Calculated properties

r²SCAN+rVV10 gives ScInHfS5 in C2/c a mean atomic volume of 22.9 Å3/atom.
r2SCAN meta-GGA gives Ca2Al5F19 in P2_1/m a density ρ of 3.17 g cm⁻³, a ΔE vs. competing phases of 21 meV per atom and a cohesive energy of 5.43 eV per atom.
r2SCAN meta-GGA gives YMnAl4 in F-43m a shear elastic modulus of 28 GPa and a modulus of elasticity of 75 GPa.
r²SCAN+rVV10 predicts that YAl3S6 in P2 has a mean atomic volume of 22.0 Å3/atom.
r²SCAN+rVV10 gives CrVTe4 in Pnma a mean atomic volume of 25.9 Å3/atom.
r²SCAN+U predicts that Ga3VO6 in F222 has a net spin moment of 0.00 μB per atom.
DFT (PBEsol) predicts that CoBe3O in P-4m2 has a mean atomic volume of 7.8 Å3/atom.
r2SCAN meta-GGA predicts that RaRhCuH6 in Pmmn has a mean atomic volume of 11.7 Å3/atom.
r²SCAN+U+rVV10 predicts that Fe18O27·2H2O in C2 has a ΔHf of -1.60 eV per atom.
r²SCAN+rVV10 predicts that MnSnS2 in Pnma has a mean atomic volume of 23.2 Å3/atom.
PET-MAD, harmonic, on a structure that the potential relaxed and DFT didn't gives SrAg2SnO4 in P-1 a minimum optical mode frequency at Γ from a machine-learning force field (MLFF, imaginary modes negative) of 8 1/cm, an ω_max(Γ) (MLIP, no LO-TO splitting) of 732 1/cm, a lowest phonon frequency at cell-doubling wavevectors from a machine-learning potential (negative if imaginary) of -4 1/cm and a highest phonon frequency from a machine-learned interatomic potential of 734 1/cm.
r²SCAN+DMFT at 600 K with U = 4.3 eV predicts that AlMo2(BO3)3 in C2/c (u: 4.3, double counting: following, bands: r2scan, kelvin: 600) has a percentage of magnetic-ion-derived states at the poorer edge of the DMFT gap Eg, reported as 0 if Eg is zero or set by a wide band of 85 %.
r²SCAN+U gives TiVO4 in Amm2 a shear elastic modulus of 107 GPa and a modulus of elasticity of 272 GPa.
r²SCAN+rVV10 predicts that MnTiTe2 in Pc has a density ρ of 5.62 g cm⁻³ and a cohesive energy of 3.88 eV per atom.
As measured, CuSn (P63/mmc) has a volume of 19.33 Å³/atom (diffraction). r2SCAN meta-GGA gives CuSn in Cmcm a mean atomic volume of 18.2 Å3/atom.
Measurements on Sn2(PO4)Cl (Ama2) find a volume of 17.37 Å³/atom (diffraction). r²SCAN+rVV10 predicts that Sn2(PO4)Cl in P2_1 has a mean atomic volume of 17.9 Å3/atom.